Calculated properties

## monoclinic yttrium copper sulfide (YCuS<sub>2</sub>) (#10)
PET-OMat-S (machine-learned potential) results
volume per atom: 21 Å³ per atom
experiment: YCuS2 (Pnma): volume = 21.06 Å³/atom (diffraction)

## KBiS2 (P-3m1)
DFT-HSE06 results
volume per atom: 28 Å³ per atom
experiment: KBiS2 (R-3m): volume = 27.18 Å³/atom (293 K, diffraction)

## tetragonal intermetallic PtNiCu<sub>6</sub> (#123)
AM05 results
volume per atom: 12 Å³ per atom

## rhombohedral Sr<sub>2</sub>TeI<sub>2</sub> (#166)
rVV10 results
volume per atom: 42 Å³ per atom

## orthorhombic intermetallic CaYZn<sub>4</sub> (#71)
DFT-r2SCAN results
volume per atom: 21 Å³ per atom

## cubic intermetallic CuCoZnGa (#216)
HSE03 results
volume per atom: 13 Å³ per atom

## monoclinic intermetallic W<sub>2</sub>NbMo<sub>5</sub> (#12)
DFT-HSE06 results
volume per atom: 16 Å³ per atom

## tetragonal strontium barium sulfide (SrBa<sub>3</sub>S<sub>4</sub>) (#123)
PET-OMat-S (machine-learned potential) results
volume per atom: 32 Å³ per atom

## monoclinic Sr<sub>2</sub>Sn<sub>4</sub>Te<sub>5</sub>S (#12)
DFT (LDA) results
volume per atom: 31 Å³ per atom

## rhombohedral silver scandium selenide (AgScSe<sub>2</sub>) (#166)
r2SCAN+D3(BJ) results
volume per atom: 22 Å³ per atom

## trigonal Sc<sub>3</sub>Sb<sub>2</sub>Te (#164)
DFT-HSE06 results
volume per atom: 25 Å³ per atom

## BaTa2O6 (P-31m)
DFT-r2SCAN results
volume per atom: 16 Å³ per atom